At the SevenNet-l3i5 (machine-learned potential) level, Ti2NbCN2 in P3m1, no. 156 shows a ΔHf of -1.31 eV atom⁻¹. According to rigid-ion Morse (force field), cubic perovskite CaZrO3 (at 1.5 GPa) has a lowest zone-center optical phonon frequency (negative if imaginary) of -90.17 cm^-1. According to rSCAN, NbMnCoAl in F-43m, no. 216 (remark: doubtful) has a hole conductivity effective mass (directional harmonic mean) of 0.330 m₀. At the DFT-r2SCAN level, BaSc2B2O7 in R32, no. 155 shows an electron band mass of 0.64 m₀. According to r²SCAN+D3(BJ), TiF2Cl2 in Cmmm, no. 65 (biaxially strained by +1% in the (010) plane, cell otherwise fixed) (remark: doubtful) has an electron band mass of 1.55 m₀. At the DFT (LDA) level, Tl4SnS4 in P-43m, no. 215 (remark: without LO-TO splitting) shows an ω_max(Γ) of 325 cm^-1. At the revTPSS level, ordered ReS1.5Se0.5 in P3m1, no. 156 (remark: doubtful: it includes the strain energy of another functional's geometry) shows a ΔHf of -0.21 eV atom⁻¹. At the DFT (LDA) level, wurtzite BeTe ([11-20] axis strained uniaxially by -0.75%) shows a computed bandgap energy of 1.92 eV. In experiments on unstrained BeTe (F-43m), the band gap is 2.8 eV (indirect). According to DFT-PBE, ordered Ge0.1Si0.9 in R3m, no. 160 ([1-100] axis strained uniaxially by +1%) has a volume of 20.8 A^3/atom. At the GFN1-xTB (tight binding) level, alpha-Ti in P6_3/mmc, no. 194 (+1% biaxial strain parallel to (0001)) shows a lowest zone-center optical phonon frequency (negative if imaginary) of 154.0 cm^-1. According to DFT (LDA), Co2MoVP4 in P-6m2, no. 187 has a volume of 12.4 A^3/atom. At the DFT-PBEsol level, Ni3Cd3AlAs in Pmm2, no. 25 (at 2.5 GPa) shows a density of states within about 0.2 eV of the Fermi energy of 0.366 states/eV per atom. According to DFT (LDA), Al3PAsSb in P3m1, no. 156 has a ΔHf of -0.39 eV atom⁻¹. At the PET-MAD-S 1.6 (machine-learned potential) level, GeSi3 in C2 shows a ΔHf of 0.20 eV atom⁻¹. At the PET-MAD-S 1.6 (machine-learned potential) level, K2AuAs in Cmcm, no. 63 (-2% biaxial strain parallel to (001)) shows an elastic strain energy of 3.253 meV atom⁻¹ and a mean biaxial stress (tension positive) of -0.938 GPa. At the SevenNet-l3i5 (machine-learned potential) level, MoP in P-6m2 (+2% biaxial strain in the (10-10) plane) shows a lowest zone-center optical phonon frequency (negative if imaginary) of 302.5 cm^-1. According to DFT-PBEsol, CuAl4 in Ccce (at 2.5 GPa) has a lattice parameter along the a axis of 5.465 angstrom, a cell length b of 10.76 angstrom, a cell parameter along the c axis of 5.460 angstrom, a D_calc of 3.546 g/cm^3, an average nearest-neighbor distance of 2.421 angstrom and a minimum distance from Al to its nearest neighbors of 2.421 angstrom. According to DFT-r2SCAN, cubic diamond (C) (-1% biaxial strain parallel to (001)) has an εs of 5.8. In the lab, unstrained C (Fd-3m) shows a static permittivity of 5.7 (roughly). At the r²SCAN+D4 level, AgCu2Br3 in I-4m2, no. 119 (remark: doubtful: it includes the strain energy of another functional's geometry) shows a ΔHf of -0.47 eV atom⁻¹. According to MACE-MPA-0 (machine-learned potential), Th2Au in I4/mcm has a volume of 28.1 A^3/atom. Experimentally, it has a volume of 27.79 Å³/atom (diffraction). According to Tersoff (force field), 2H-Ge ([11-20] axis strained uniaxially by +2%) has a volume of 22.9 A^3/atom. Measurements on unstrained Ge (Fd-3m) find a volume of 22.64 Å³/atom (298 K, diffraction). At the PET-OMat-S (machine-learned potential) level, Zr3VC4 in Pm-3m, no. 221 (fixed Zr3TaC4 cell) shows an incompressibility of 198 GPa. According to DFT-PBEsol, NiPd in P-6m2, no. 187 has a ħω_p,c of 6.071 eV, a ρ × λ (directional average) of 5.271 10⁻¹⁶ Ω m², a product of resistivity and electron mean free path in the ab plane of 5.639 10⁻¹⁶ Ω m², a bulk resistivity × MFP, c direction of 4.662 10⁻¹⁶ Ω m², a νH of 0.360 and a longitudinal acoustic velocity (polycrystalline average) of 5.199 km/s. According to DFT-PBE, La3BiO4Cl4 in I4mm, no. 107 has a D_calc of 5.822 g/cm^3, an average nearest-neighbor distance of 2.618 angstrom, a lattice parameter along the a axis of 5.775 angstrom, a cell parameter along the c axis of 14.22 angstrom and an average of the 4 shortest interatomic distances from the Bi site of 2.297 angstrom.